CrO$_2$Cl$_2$ (#42)
functional: PBE
average volume per atom: 33.0 Å^3/atom

LuMoCS (Pmmn)
functional: PBE
average volume per atom: 14.9 Å^3/atom

MoOs$_3$Si$_2$ (#123)
functional: r²SCAN
average volume per atom: 13.4 Å^3/atom

NaErO$_2$ (#15)
functional: PBE
average volume per atom: 13.6 Å^3/atom
observed: volume 13.45 Å³/atom (diffraction)